TlLaO3 in P63/mmc
functional: HSE
ΔHf: -2.10 eV atom⁻¹

rhombohedral BiAc3S3 in R3c
functional: r²SCAN+rVV10
cell volume per atom: 29.1 A^3/atom

MnP-type platinum monogermanide
functional: r²SCAN
cell volume per atom: 16.4 A^3/atom
measured: volume = 16.08 Å³/atom (diffraction)

SrCuIn5 in Cmmm
functional: r²SCAN
cell volume per atom: 25.6 A^3/atom

orthorhombic RhGeAs in Pmn21, nonmagnetic calculation
functional: r²SCAN
ΔHf: -0.43 eV atom⁻¹

NaIO3 in R3c
functional: HSE
computed bandgap energy: 3.96 eV

monoclinic Fe3N2S in Cc
functional: r²SCAN
net magnetization: 0.00 μB/atom

rhombohedral ordered Sc0.75Al0.25N in R-3m
functional: r²SCAN
B0: 224 GPa